DFT-r2SCAN gives BaCu2Bi2 in P4/nmm (remark: without LO-TO splitting) a highest-frequency Γ mode without LO–TO splitting of 149 cm⁻¹.
DFT-r2SCAN gives Cs4Na2Li2Te3Se in Fmm2 a low-frequency dielectric constant of 10.
DFT-PBEsol predicts that AlHfTaO6 in P42nm has a harmonic average of the effective mass of holes over crystal directions of 1.983 m0, a VRH shear modulus G of 115.3 GPa, a Young's modulus E in the Hill approximation of 295.3 GPa, a C11 of 296.4 GPa and a C12 of 190.8 GPa.
DFT-HSE06 predicts that C2GeTi4Zn in P-6m2 (lattice parameters set to Ti4C2GeSn values) has a DOS near EF (about ±0.2 eV) of 0.327 states/eV per atom.
DFT-PBEsol predicts that Sr2RuInO6 in Fm-3m (on the lattice of Sr2RuAlO6) (remark: without LO-TO splitting) has a highest-frequency Γ mode without LO–TO splitting of 1018 cm⁻¹.
vdW-DF2 gives Br4ClISc2 in Cm (remark: doubtful) an electron effective mass m* of 1.74 m0.
HSE06+D3(BJ) predicts that HfNbS4 in P-6m2 has a ΔEf of -1.4 eV atom⁻¹.
vdW-DF-cx predicts that Ge2In in C2/m has a V/N of 21 Å^3/atom.
PET-OMat-S (machine-learned potential) gives Sc2Ru2Al in Immm (+0.8% biaxial strain in the (001) plane) a lowest optical phonon frequency at Γ (imaginary shown as negative) of 121.6 cm⁻¹.
bond-order (force field) predicts that zinc-blende CdTe in F-43m has a V/N of 34 Å^3/atom. In experiments on it, the volume is 34.01 Å³/atom (diffraction).
DFT-PBEsol predicts that GaN2Sc in R3m has a low-frequency dielectric constant of 12.
DFT-HSE06 gives Al5Ni4Rh in P4/mmm a DOS near EF (about ±0.2 eV) of 0.287 states/eV per atom.
DFT-PBEsol predicts that B3P2Sb in Imm2 has a bulk modulus B0 of 144 GPa.
DFT-PBEsol predicts that α-B3BiO6 in C2 has a ΔEf of -2.2 eV atom⁻¹.
DFT-PBEsol gives FrRb2Ag3P2 in R-3m a bulk modulus B0 of 26 GPa.
PET-OMat-S (machine-learned potential) predicts that Ag2Al6Fe3Mn in I4mm has a bulk modulus B0 of 118 GPa.